wolframite-type gallium tantalate (P2/c, #13) (+1% (010) biaxial strain) was studied in DFT-r2SCAN, where its energy difference ΔE with respect to the unstrained lattice equals 2.529 meV atom⁻¹ and its direction-averaged in-plane stress σ$_{ip}$ (positive for tension) equals 3.804 GPa. Lu$_2$GaSi$_2$ (Immm, #71) was studied in r²SCAN+SOC (remark: doubtful: it includes the strain energy of another functional's geometry), where its formation energy per atom equals -0.71 eV per atom. Within PET-OMat-S (machine-learned potential), IrCo$_2$NiSi$_4$ (Pmmm, #47) is found to have a lowest zone-centre optic mode frequency (negative when imaginary) of -88.10 cm^-1. Within DFT-PBEsol, SrNb2Se6 (P-31m) is found to have an Im(ñ) at 193 nm of 1.511. Within DFT-PBEsol, MgRhNiIn (F-43m, #216) is found to have a formation energy per atom of -0.35 eV per atom. MgNb$_2$O$_5$ (Cmcm, #63) was studied in DFT (LDA) (remark: doubtful: it includes the strain energy of another functional's geometry), where its formation energy per atom equals -2.90 eV per atom. Within EAM (force field), CoCu6 (R-3) (remark: without LO-TO splitting) is found to have a highest optical phonon frequency at Γ of 262 cm^-1. Sr2YTaO6 (P21/c) (at 12 GPa) was studied in PET-OMat-S (machine-learned potential), where its volume equals 13.4 Å^3/atom. Experiment gives Sr2YTaO6 (P21/c) at ambient pressure a volume of 14.04 Å³/atom (293 K, diffraction). bromoform (CHBr$_3$) (P6$_3$, #173) (under an applied pressure of 1.5 GPa) was studied in HSE06+D3 (remark: without LO-TO splitting), where its highest optical phonon frequency at Γ equals 3172 cm^-1. Co$_3$Ir$_2$Si$_5$ (C2/m, #12) (+1.6% uniaxial strain parallel to [100]) was studied in DFT-r2SCAN, where its mean density of states in a window of roughly ±0.2 eV centred on E$_F$ equals 0.463 states/eV per atom, its energy difference ΔE with respect to the unstrained lattice equals 1.367 meV atom⁻¹ and its uniaxial tensile stress (negative in compression) equals 2.263 GPa. TiAu$_4$ (Pnma, #62) (-0.75% (001) biaxial strain) was studied in DFT-HSE06, where its volume equals 16.8 Å^3/atom. GdYIn2Al4 (P4/mmm) was studied in DFT-PBEsol, where its formation energy per atom equals -0.43 eV per atom. Within GW (G0W0 from HSE06), C$_{18}$H$_{10}$Cl$_2$O$_2$S$_2$ (P-1, #2) is found to have a calculated lowest direct band-gap energy E$_{dir}$ of 3.246 eV. Measurements on it find an optical gap of 2.08 eV (295 K, optical spectroscopy). Nb$_3$VCr$_2$Co$_2$ (Fmm2, #42) was studied in r²SCAN+rVV10, where its volume equals 13.7 Å^3/atom. C$_{32}$H$_{26}$P$_2$O$_4$ (P-1, #2) was studied in rVV10 (remark: without LO-TO splitting), where its highest optical phonon frequency at Γ equals 3154 cm^-1. C$_2$H$_6$Zn (P2$_1$/c, #14) (under an applied pressure of 2 GPa) was studied in HSE06+D3, where its calculated lowest direct band-gap energy E$_{dir}$ equals 5.556 eV and its hole effective mass (harmonic mean over directions) equals 1.467 m0. Na$_2$ZnSiSe$_4$ (I-4, #82) was studied in DFT-r2SCAN, where its volume equals 25.5 Å^3/atom. LaAlTeSe (Pm, #6) was studied in DFT-HSE06, where its formation energy per atom equals -1.39 eV per atom. Within DFT-PBEsol, Ti3ZrBi2P2 (P-3m1) (P3m1 order with 4% unlike pairs) is found to have a volume of 19.0 Å^3/atom. Ba$_6$MgAu (I4/mmm, #139) was studied in DFT-PBEsol, where its lowest zone-centre optic mode frequency (negative when imaginary) equals 27.93 cm^-1. carbon diselenide (CSe$_2$) (Cmce, #64) was studied in RPA@r²SCAN, where its relative energy vs. the P42/mnm polymorph equals -36.49 meV atom⁻¹. InAl7As7Sb (Cm) was studied in PET-OMat-S (machine-learned potential), where its elastic Debye temperature θ$_D$ equals 341.0 K. Within DFT-HSE06, ZrFe$_2$In (P4/mmm, #123) is found to have a mean density of states in a window of roughly ±0.2 eV centred on E$_F$ of 0.397 states/eV per atom, a near-E$_F$ spin polarization of 1.89 % and a largest local magnetic moment (spin contribution) of 2.487 μB. Ag$_2$CdSiS$_3$Te (Cm, #8) (+1.6% (001) biaxial strain) was studied in DFT-r2SCAN, where its volume equals 24.4 Å^3/atom.